{"compound": "Nb6GaSn", "space_group": "Pm-3", "system": "on the lattice of Nb6GaGe", "method": "N12", "computed band gap [eV]": 0.00}
{"compound": "cubic Ti6IrPt", "space_group": "Pm-3, no. 200", "method": "rSCAN", "computed band gap [eV]": 0.00}
{"compound": "TaNO", "space_group": "C2/m", "system": "+1.6% biaxial strain in the (100) plane, other dimensions held", "method": "HSE06 hybrid DFT", "computed band gap [eV]": 3.19, "measured": "unstrained TaNO (C2/m): optical gap 2.15 eV (roughly, at an unstated temperature)"}
{"compound": "rhombohedral SnGeTe2", "space_group": "R-3m, no. 166", "method": "mBJ", "computed band gap [eV]": 0.18}
{"compound": "orthorhombic C4H3F2N", "space_group": "Pbca, no. 61", "method": "HSE06+D3(BJ)", "computed band gap [eV]": 4.68}
{"compound": "monoclinic Cu4Rh2NiAl7", "space_group": "C2/m, no. 12", "system": "lattice parameters set to Ru4Rh2NiAl7 values", "method": "HISS", "computed band gap [eV]": 0.00}
{"compound": "tetragonal Rb2SrF2I2", "space_group": "I4/mmm, no. 139", "system": "lattice parameters set to Rb2CaF2I2 values", "method": "PBEsol+D3(BJ)", "computed band gap [eV]": 3.93}
{"compound": "triclinic C9H7P3", "space_group": "P-1, no. 2", "method": "PBE0", "computed band gap [eV]": 2.28}
{"compound": "monoclinic Pb2Hf2ZrO8", "space_group": "C2/m, no. 12", "method": "r2SCAN meta-GGA", "computed band gap [eV]": 3.75}
{"compound": "triclinic C30H12S4", "space_group": "P-1, no. 2", "method": "DFT-LDA", "computed band gap [eV]": 0.63}
{"compound": "Ti2ZrSe2Te4", "space_group": "P3m1", "system": "+0.8% biaxial strain in the (0001) plane", "method": "r2SCAN+rVV10", "computed band gap [eV]": 0.00}
{"compound": "tetragonal Ba2GaNbO6", "space_group": "P4/mmm, no. 123", "method": "DD-RSH-CAM", "computed band gap [eV]": 3.08}